Calculated properties

DFT (PBEsol) predicts that UCoGa in P-62m (+0.8% biaxial strain in the (0001) plane) has a cell length a of 6.483 Å, a c of 3.922 Å, a density ρ of 12.79 g/cm^3, a mean nearest-neighbor separation of 2.588 Å, a min. U–1NN distance of 2.754 Å and a maximum first-shell bond length around uranium of 3.350 Å. Measurements on unstrained UCoGa (P-62m) find a = 6.693 Å (295 K). Measurements on unstrained UCoGa (P-62m) find a density of 11.96 g/cm³ (300 K). r2SCANh gives Zn2Si2PSb2As in C2 (+1.5% biaxial strain in the (001) plane) a theoretical band-gap energy of 1.06 eV.